First-principles data

Task: estimate the DFT-LDA result for a (001) slab of zirconium manganese germanide (ZrMnGe) (approximately 14 Å thick, indexed in the unit cell of the ordered structure).
Answer: net magnetic moment μ 0.29 μ_B/atom

Task: estimate the HSE06 hybrid DFT result for a (11-20) slab of V3PO7 (film thickness ~8 Å, plane indexed on the ordered lattice, Mn replacing the outermost V atoms).
Answer: maximum atom-resolved spin moment 4.230 Bohr magnetons

Task: estimate the HISS result for hafnium nitride (Hf3N) (P6322).
Answer: D(E) averaged from about 0.4 eV below to about 0.4 eV above E_F 0.240 states/eV per atom

Task: estimate the DFT (PBEsol) result for Au substituting for Bi (5-fold site) in BaAg2Bi2 (Cmme) (1 in 12).
Answer: lattice parameter c 11.76 Å, average bond length at the dopant site (5 nearest neighbors) 2.745 Å and ΔV_atom/V_atom -1.162 %

Q: What does SCAN give for a P-on-N substitution (site 4 of 6) in titanium tantalum tungsten nitride (TiTa3W2N6) (P3m1) (dopant: P, 16.7%)?
A: The D(E) averaged from about 0.4 eV below to about 0.4 eV above E_F is 0.302 states/eV per atom, the spin polarisation near the Fermi level is -20.02 %, the total spin magnetic moment of the cell is 0.727 Bohr magnetons and the maximum atom-resolved spin moment is 0.407 Bohr magnetons.

Q: What does DFT-LDA give for an isolated sheet of niobium tungsten molybdenum sulfide (NbW2MoS8) (Pm) (number of layers: 2)?
A: The D(E) averaged from about 0.2 eV below to about 0.2 eV above E_F is 0.293 states/eV per atom.

Q: What does DFT (PBEsol) give for a Ba-on-K substitution (site 1 of 2) in francium potassium chloride (FrK3Cl4) (Cmmm) (substituted fraction x = 1/12)?
A: The calculated widest DOS gap near the Fermi level E_F is 4.466 eV and the calculated electronic gap between occupied and empty levels is 0.000 eV.

Q: What does HSE12 give for cadmium zinc selenide (Cd2ZnSe3) (Imm2)?
A: The calculated E_gap is 1.95 eV.
As measured, Cd2ZnSe3 (alloy, P63mc) has a band gap of 1.99 eV (295 K, photoluminescence).